First-principles data

compound; symmetry; case; theory; remark; result; experimental value
L12 Ni3Pt (111) surface; -; 8.4 Å film; DFT (PBE); -; "N(E) within ~0.2 eV of EF 1.666 states/eV per atom; spin polarization near EF -76.23 %; max. atomic spin moment ms 0.813 μB"; -
Rh3Si2; P-3m1; -; MACE-MPA-0 (machine-learned potential); -; formation energy -0.82 eV/atom; -
CdI2-type tin diselenide; -; free-standing 2D crystal, 3 layers; PBE+D3(BJ); -; E_vac − E_CBM 5.26 eV; SnSe2 (P-3m1): electron affinity = 5.18 eV (n-type)
Pb3Sn9O16; C222; -; DFT (PBE); doubtful: it includes the strain energy of another functional's geometry; formation energy -1.07 eV/atom; -
CuAu-type BiNa; -; -; SevenNet-l3i5 (machine-learned potential); -; formation energy -0.31 eV/atom; formation enthalpy = -15.6 kcal/mol, or -0.338 eV/atom (298 K)
Sr2ZrTiO6; Fm-3m; -; WC; -; volume per atom 12.9 A^3/atom; -
SiSn; R-3m; Al substituting for Sn, 12.5% Al; RPBE; doubtful; N(E) within ~0.4 eV of EF 0.203 states/eV per atom; -
MnFePdSi; -; (110) film, about 8 Å thick, with Cu for the outermost Fe; DFT (r2SCAN); -; "N(E) within ~0.2 eV of EF 0.404 states/eV per atom; spin polarization near EF 3.86 %; max. atomic spin moment ms 4.055 μB"; -
Al2CuCo; P4/mmm; -; PW91; -; "N(E) within ~0.4 eV of EF 0.407 states/eV per atom; spin polarization near EF -1.13 %; max. atomic spin moment ms 0.462 μB"; -
PtSn2ZrSe8; P2/m; -; r2SCAN+D3(BJ); -; "a 6.182 Å; b 7.481 Å; unit-cell parameter c 6.595 Å; density ρ 6.291 g/cc; average nearest-neighbor distance 2.600 Å; β angle of the conventional unit cell 90.54 degrees"; -
FeLiN (11-20) surface; P6_3mc; 5.9 Å film; PW91; doubtful: it includes the strain energy of another functional's geometry; surface energy per unit area 1.82 J m-2; -
NbTiCaBaO6; Pmmm; -; DFT (PBE); doubtful: it includes the strain energy of another functional's geometry; formation energy -2.95 eV/atom; -
YSi2TaO8; I-4; neutral point defect V_O (site 2 of 2), 24-atom cell, from the pure elements; SevenNet-l3i5 (machine-learned potential); -; ΔEf 5.45 eV; -
ZnMg5O6; Cm; neutral point defect V_O (site 5 of 6), 36-atom cell, from the pure elements; DFT (PBEsol); -; ΔEf 6.31 eV; -
pyrite-type CdS2 (001) surface; -; 15.7 Å film; DFT (PBE); doubtful: the k-points may have missed a band edge, or a crossing of bands; E_vac − E_CBM 3.74 eV; -
W3NbS7Se; P3m1; neutral point defect V_S (site 5 of 7), 36-atom cell; PBE+D3(BJ); -; N(E) within ~0.4 eV of EF 0.211 states/eV per atom; -
zirconia; Pnma; -; DFT (PBEsol); -; calculated minimum direct band gap 4.255 eV; ZrO2 (monoclinic, P21/c): smallest direct gap = 5.3 eV (electron energy loss spectroscopy)
ReMoNbS6; Cm; free-standing 2D crystal, 2 layers; DFT (PBE); doubtful; ionization potential (IP) 5.34 eV; -
Ti3Te2SSe3; -; free-standing 2D crystal; DFT (PBE); doubtful; electron work function 4.94 eV; -
BiSnSbTe4; -; neutral point defect Bi_Sb in a sheet, 28-atom cell, from the pure elements; PBE+D3(BJ); doubtful: it includes the strain energy of another functional's geometry; ΔEf -0.27 eV; -
MoNb2N3; Cmcm; -; r2SCAN+D3(BJ)-ATM; doubtful: it includes the strain energy of another functional's geometry; formation energy -1.01 eV/atom; -
Zr2CN (11-20) surface; R-3m; 6.5 Å film; DFT (PBEsol); -; electron work function 3.29 eV; -
BiSb; R3m; -; PBE+D3(BJ); doubtful: the gap is so narrow that the bands may be crossed or inverted; calculated minimum direct band gap 0.368 eV; -
Ge4Se3Te; Cmc2_1; -; rev-vdW-DF2; -; hole effective mass (harmonic mean over directions) 0.341 mₑ; -